DFT results

La-Pd-Ga compound LaPd$_{2}$Ga (space group R$\bar{3}$m) by PBEsol+DMFT => largest local d moment surviving at long times in the paramagnet 0.017 μB, largest instantaneous d-shell moment m$_{inst}$ 0.727 μB, quasiparticle mass renormalisation 1.009
K$_{2}$PoI$_{6}$ (space group I4/m) by PBEsol => average ε$_{∞}$ 5.765, static refractive index n(0) averaged over directions 2.401
aluminum bromide AlBr$_{2}$ (space group C2/m), on the lattice of GaBr2 by r2SCAN+D3(BJ) (remark: without LO-TO splitting) => top zone-centre optical mode 485 cm-1
Ir$_{4}$Sb$_{3}$AsTe$_{4}$ (space group Cm) by PBEsol => mass per unit volume 10.72 g/cm3, nearest-neighbor distance averaged over all atoms 2.581 Å, a-axis length 10.42 Å, lattice constant b 8.051 Å, unit cell dimension c 8.159 Å, β (conventional cell) 128.9 deg
titanium iridium nickel germanide TiIrNiGe (space group I$\bar{4}$m2) by r2SCAN (remark: without LO-TO splitting) => top zone-centre optical mode 285 cm-1
lutetium bismuth oxide LuBiO$_{4}$ (space group C2/c), on the lattice of ScBiO4 by PBEsol => calculated direct band gap 0.709 eV
Hf3ZrCN3 (space group Pmmm) by PBEsol => E$_{f}$ -1.71 eV per atom
ordered Zr$_{0.25}$Ti$_{0.75}$N (space group Pmmm) by PBEsol => bulk resistivity at room temperature 19.7 μΩ cm
Y-Ag-Zn-Al compound YAgZnAl$_{2}$ (space group I4mm) by PET-MAD-S 1.6 (machine-learned potential) => average volume per atom 19.1 Å³ per atom
RbCsMgBr$_{2}$Cl$_{2}$ (space group I4mm) by PET-OMat-S (machine-learned potential) => bulk modulus B$_{0}$ 15 GPa
chromium molybdenum silicide CrMo$_{2}$Si (space group Ama2) by r2SCAN => mass per unit volume 8.338 g/cm3, nearest-neighbor distance averaged over all atoms 2.426 Å, a-axis length 4.826 Å, lattice constant b 6.699 Å, unit cell dimension c 6.701 Å, mean nearest-neighbour (NN) distance of molybdenum for a coordination number of 14 2.772 Å
Mg-Rh-In compound MgRh$_{2}$In (space group Fm$\bar{3}$m) by rSCAN => mean density of states in a window of roughly ±0.2 eV centred on E$_{F}$ 0.320 states/eV per atom, mean Fermi speed 7.272 10⁵ m/s
CdLa3O (space group Pm-3m) by HSE06 => E$_{f}$ -1.36 eV per atom
Ba-Co-Ga compound Ba$_{2}$CoGa (space group R3m), +1% uniaxial strain along [11-20], other dimensions held by PBEsol => wavenumber of the lowest-lying optical phonon at the Brillouin zone centre (negative if imaginary) 35.33 cm-1
hexagonal GaTe (space group P6$_{3}$/mmc), +1.8% shear strain between [11-20] and [1-100] by rVV10 => mean density of states in a window of roughly ±0.2 eV centred on E$_{F}$ 0.026 states/eV per atom, energy relative to the unstrained structure 0.739 meV atom⁻¹, shearing stress 0.422 GPa
Ca2AuAs (space group R3m) by MACE-MPA-0 (machine-learned potential) => average volume per atom 28.7 Å³ per atom
cadmium manganese sulfide Cd$_{2}$MnS$_{3}$ (space group P6$_{3}$mc), +1% biaxial strain in the (11-20) plane by r2SCAN (remark: not the ground state; without LO-TO splitting) => top zone-centre optical mode 321 cm-1
strontium oxide SrO$_{2}$ (space group Immm) by r2SCAN => average volume per atom 15.3 Å³ per atom; vs experiment: SrO2 (I4/mmm): volume = 13.76 Å³/atom (diffraction)
Sc4C3 (space group I-43d) by PBEsol => wavenumber of the lowest-lying optical phonon at the Brillouin zone centre (negative if imaginary) 154.4 cm-1
cesium lithium platinum oxide Cs$_{2}$Li$_{2}$PtO$_{4}$ (space group C2/m) by r2SCAN+D3(BJ)-ATM (remark: without LO-TO splitting) => top zone-centre optical mode 712 cm-1
MgHgSn2P4 (space group I-4) by HSE06 => calculated bandgap 1.36 eV
Y-Zn-Al compound Y$_{2}$ZnAl$_{3}$ (space group P6$_{3}$/mmc) by r2SCAN+D3(BJ)-ATM+SOC => mean density of states in a window of roughly ±0.4 eV centred on E$_{F}$ 0.577 states/eV per atom
Sc4La3BiO12 (space group P1) by PBEsol => calculated bandgap 3.32 eV
Ba4BiCl5 (space group Immm) by r2SCAN+D3(BJ)-ATM (remark: without LO-TO splitting) => top zone-centre optical mode 182 cm-1
cesium potassium ruthenium hydride Cs$_{2}$KRuH$_{6}$ (space group Fm$\bar{3}$m) by MACE-MPA-0 (machine-learned potential) => wavenumber of the lowest-lying optical phonon at the Brillouin zone centre (negative if imaginary) 49.44 cm-1
lead tin mercury telluride Pb$_{2}$Sn$_{2}$HgTe$_{5}$ (space group Cm) by PBEsol => average volume per atom 31.7 Å³ per atom
lithium scandium aluminum oxide Li$_{2}$ScAlO$_{4}$ (space group I$\bar{4}$2m) by r2SCAN => E$_{f}$ -3.03 eV per atom
Mg2SnSe4 (space group I-42m) by PBEsol => static dielectric constant κ 8.5
silver mercury gallium sulfide AgHg$_{2}$GaS$_{4}$ (space group I$\bar{4}$2m) by LDA => average volume per atom 22.6 Å³ per atom
Ga2AlSbAs2 (space group Cm) by PBE0 => calculated direct band gap 1.947 eV
barium tantalum oxide BaTa$_{2}$O$_{6}$ (space group P$\bar{3}$1m) by LDA => calculated bandgap 4.29 eV; vs experiment: BaTa2O6 (orthorhombic): band gap = 4.1 eV
magnesium tin chloride MgSnCl$_{6}$ (space group R$\bar{3}$) by HSE06 => calculated bandgap 3.68 eV